Simulation summary

| Formula | Symmetry | Case | Method | Remark | Result | experimental value |
|---|---|---|---|---|---|---|
| Pt4Al3Ge | Pm | - | DFT-r2SCAN | - | formation energy from the elements -0.88 eV per atom | - |
| α-MgH₂ | - | at 3 GPa | DFT-PBEsol | - | compression modulus 63 GPa | MgH2 (P42/mnm) at ambient pressure: bulk modulus 43 GPa (give or take 2, at room temperature) |
| Fe₃PbGe₂ | P6̄m2 | - | AM05 | doubtful: it includes the strain energy of another functional's geometry | formation energy from the elements 0.13 eV per atom | - |
| TiSTe | P6₃mc | - | HSEsol | - | near-Fermi-level density of states (DOS, window half-width ≈ 0.2 eV) 0.322 states/eV per atom | - |
| CuCd₂GaTe₄ | I4̄ | - | OFR2 | - | formation energy from the elements -0.38 eV per atom | - |
| Cd₃Zn₂Se₄Te | Cm | at 4 GPa | PET-MAD-S 1.6 (machine-learned potential) | - | frequency of the lowest Γ-point optical mode (negative values denote imaginary frequencies) 31.88 cm-1 | - |
| Li₂AgZn | P4/mmm | at 6 GPa | vdW-DF2 | doubtful: it relaxed to a cell whose proportions differ from the given one's by over 8%; without LO-TO splitting | highest Γ-point phonon frequency 388 cm-1 | - |
| Ba₃CaFe₂O₉ | P3̄m1 | - | DFT-HSE06 | not the ground state | highest zone-center phonon frequency of the computed cell 709.7 cm-1; largest on-site spin moment 2.784 μB | - |
| HgZn₂Te₃ | C222₁ | - | DFT-PBEsol | - | transverse acoustic velocity v_T in polycrystalline form 1.748 km s⁻¹; Debye temperature Θ_D from the average sound velocity 187.6 K | - |
| Al₂B₂PAs₃ | Cm | - | DFT-r2SCAN | - | frequency of the lowest Γ-point optical mode (negative values denote imaginary frequencies) 81.95 cm-1 | - |
| CsLiNiF₆ | P312 | on the lattice of CsLiPdF6 | DFT-r2SCAN | - | calculated minimum direct energy gap 2.525 eV | - |
| GaB₂N₂P | I4̄m2 | - | DFT-PBEsol | - | transverse acoustic velocity v_T in polycrystalline form 6.131 km s⁻¹; Debye temperature Θ_D from the average sound velocity 949.4 K | - |